Simulation summary

Q: What does PBE give for monoclinic TaVSe5 in Pm?
A: The computed VBM–CBM gap is 0.26 eV.

Q: What does PBE give for a free-standing 2D crystal of rhombohedral Ti2PbBiO6 in R3 (1 layer thick)?
A: The computed VBM–CBM gap is 0.00 eV.

Q: What does PBEsol give for orthorhombic Pt2Ag2MgPb in Imm2?
A: The computed VBM–CBM gap is 0.00 eV.

Q: What does optB86b-vdW give for the (110) surface of YPaO4 in I41/amd (7.5 Å film)?
A: The computed VBM–CBM gap is 2.90 eV.

Q: What does r²SCAN+SOC give for the (010) surface of monoclinic HfTi2NbN4 in C2/m (6.1 Å slab)?
A: The computed VBM–CBM gap is 0.00 eV.

Q: What does r2SCAN give for the (001) surface of tetragonal GeSiO4 in P-42_1m (16.7 Å slab)?
A: The computed VBM–CBM gap is 1.48 eV.

Q: What does PBE give for the (11-20) surface of trigonal TiWN in P3m1 (6.0 Å slab)?
A: The computed VBM–CBM gap is 0.00 eV.

Experiment gives bulk AgCl (Fm-3m) a band gap of 3.25 eV.
Q: What does PW91 give for the (110) surface of rock-salt AgCl in Fm-3m (3.8 Å film)?
A: The computed VBM–CBM gap is 1.78 eV.

Task: estimate the PBEsol result for monoclinic GeSSe in Pc.
Answer: computed VBM–CBM gap 1.37 eV

Q: What does PBE give for a (110) thin film of RuTi (thickness ≈ 9 Å, Al substituted for the outermost Ti)?
A: The computed VBM–CBM gap is 0.00 eV.

Q: What does PBE+D3(BJ) give for the (11-20) surface of InGaAlP3 in P3m1 (7.9 Å film)?
A: The computed VBM–CBM gap is 1.36 eV.

Task: estimate the PBE0@PBE result for the (11-20) surface of trigonal CdZnTe2 in P3m1 (6.6 Å slab).
Answer: computed VBM–CBM gap 3.38 eV